| Crystal | Symmetry | System | Method | Theoretical minimum direct band gap [eV] | lab value |
|---|---|---|---|---|---|
| tetragonal BaO2(001) | - | 6.9 Å thick film | MS2 | 2.897 | - |
| monoclinic Sb2S3 | C2/m, #12 | free-standing 2D crystal, 1L | RPBE+D3 | 1.381 | bulk Sb2S3 (Pnma): smallest direct gap = 1.72 eV (single crystal, optical absorption) |
| Si4H | - | free-standing 2D crystal | HSE06@PBE | 2.461 | - |
| trigonal Mg3ZnO4 | P3m1, #156 | - | r²SCAN+D4 | 2.597 | - |
| rock-salt PbS(001) | Fm-3m, #225 | 17.5 Å thick film | LDA | 0.791 | bulk PbS (rocksalt, Fm-3m): smallest direct gap = 0.41 eV (300 K, direct) |
| monoclinic Ga3Te2Se | Cm, #8 | free-standing 2D crystal, 2 monolayers | PBE+D3(BJ) | 1.268 | Ga3Te2Se (alloy, C2/m): band gap = 1.78 eV (nanostructure, room-temperature photoluminescence) |
| delafossite InCuO2 | R-3m, #166 | - | r²SCAN | 1.026 | - |
| ZrTiO4 | - | (100) film, about 8 Å thick, with Se for the outermost O | rSCAN | 2.767 | - |
| rhombohedral RbLaS2 | R-3m, #166 | - | HSE06 | 3.764 | - |
| orthorhombic Zn5S2Se2Te(100) | Imm2, #44 | 4.0 Å thick film | optB88-vdW | 1.774 | - |
| tetragonal Na3AsSe4 | P-421c, #114 | - | PBE | 0.533 | - |
| MgGeO2 | Pnma | - | PBE0@PBE | 2.590 | - |
| rhombohedral SnP2S6 | R3, #146 | - | HSE06@PBE | 2.246 | - |
| BN | F-43m | (110) surface, 9.0 Å film | r²SCAN | 3.333 | BN (hexagonal (layered), P63/mmc): smallest direct gap = 6.42 eV (film, 300 K, photocurrent excitation spectroscopy) |
| orthorhombic Li3AuS2(010) | Ibam, #72 | 11.2 Å thick film | HSE06@PBE | 2.807 | - |
| InGaPAs | R3m | (11-20) surface, 6.1 Å film | LDA | 0.483 | - |